According to SG4, monoclinic ordered In0.75Ga0.25As0.5Sb0.5 (space group No. 8) has a formation energy of -0.08 eV/atom.
At the r²SCAN level, TaWPt6 (space group P-6m2) shows a resistivity ρ at 300 K of 24.9 μΩ·cm.
At the r²SCAN level, monoclinic ordered Ga0.25Al0.75N (space group No. 8) (-0.5% (001) biaxial strain) shows a strain energy per atom of 0.763 meV atom⁻¹ and an avg. in-plane stress (+ = tension) of -2.097 GPa.
At the HSE06 level, trigonal BaTiAs2S8 (space group No. 147) shows a formation energy of -0.73 eV/atom.
According to optB86b-vdW, rhombohedral Ni3Ag2AuIn6 (space group No. 148) (remark: doubtful: it includes the strain energy of another functional's geometry) has a mixing enthalpy with respect to P-3m1 NiAuIn2 and P-3m1 NiAgIn2 of 0.749 meV atom⁻¹.
According to r2SCAN+SOC, orthorhombic ordered CsBr0.75I0.25 (space group No. 65) (remark: doubtful) has an orientationally averaged effective hole mass (harmonic average) of 1.966 m₀.
At the MACE-MPA-0 (machine-learned potential) level, NbMoCo2 (space group Cmmm) (remark: without LO-TO splitting) shows a top zone-centre optical mode of 234 1/cm.
At the PBEsol level, triclinic Ga3P3Te4Se2 (space group No. 2) shows a N(E) within ~0.4 eV of EF of 0.358 states/eV per atom.
According to PBEsol, orthorhombic ordered Hf0.25Ti0.5Zr0.25O2 (space group No. 44) has a bulk modulus of 218 GPa.
According to HSE06, wurtzite ZnTe has a unit-cell parameter a of 4.336 Å, a unit cell dimension c of 7.131 Å, a crystallographic density Dx of 5.519 g/cm^3, a mean nearest-neighbour distance of 2.660 Å, a shortest center-to-vertex distance in the Zn coordination polyhedron of 2.660 Å and a distance from Zn to its farthest first-shell neighbor of 2.666 Å. Measurements on it find a = 4.27, c = 6.99 Å (diffraction). Measurements on ZnTe (cubic, F-43m) find a density of 5.51 g/cm³ (298 K).
According to HSE06, rhombohedral SrPb3S4 (space group No. 166) (-1% [1-100] uniaxial strain) has a calculated minimum direct band gap of 1.461 eV, a strain energy per atom of 0.565 meV atom⁻¹ and a uniaxial tensile stress (negative in compression) of -0.669 GPa.
According to MACE-MPA-0+D3(BJ) (machine-learned potential), tetragonal ZnIn2SiN4 (space group No. 121) has a formation energy of -0.45 eV/atom.
According to HSEsol, orthorhombic La2Rh4ZnIn5 (space group No. 65) has a calculated band gap of 0.00 eV.
According to HSE06, HfZr3Pd2 (space group P4mm) (at 4 GPa) has a N(E) within ~0.2 eV of EF of 0.494 states/eV per atom.
According to r²SCAN, rhombohedral ordered Sn1.5GeSi0.5N4 (space group No. 160) (pressure: 3 GPa) (remark: without LO-TO splitting) has a top zone-centre optical mode of 820 1/cm.
At the PET-OMat-S (machine-learned potential) level, hexagonal LaIr3Ni2 (space group No. 191) shows a GH of 79.41 GPa, a modulus of elasticity (Hill average) of 209.8 GPa, an elastic stiffness c11 of 294.2 GPa, an elastic stiffness c12 of 157.8 GPa, an elastic stiffness c13 of 130.0 GPa and an elastic stiffness c33 of 332.7 GPa.